crystal & functional & lattice constant a [Å] & b [Å] & unit-cell parameter c [Å] & experiment \\
\hline
wurtz-stannite MgCu$_{2}$SiS$_{4}$ & r²SCAN & 7.551 & 6.407 & 6.173 & a = 7.563, b = 6.448, c = 6.179 Å (single crystal, single-crystal X-ray diffraction, on the paper's own axes) \\